Simulation summary

Crystal  Symmetry  System  Method  Result  measured
WMo₅  P2/m  (100)-oriented surface, 10.8 Å film  DFT-PBEsol  surface energy 3.34 J/m²  -
ordered Mg₀.₅Cd₀.₅In₂O₄  F-43m  -  DFT-PBEsol  mean electron mass 0.20 electron masses  -
zinc-blende cadmium sulfide  -  (110)-oriented surface, 10.4 Å film  PW91  electron affinity 4.41 eV  CdS (P63mc): electron affinity 4.5 eV
Ruddlesden-Popper barium orthostannate  -  -  r2SCAN+D3(BJ)  volume 16.3 Å³ per atom  volume 16.17 Å³/atom (diffraction)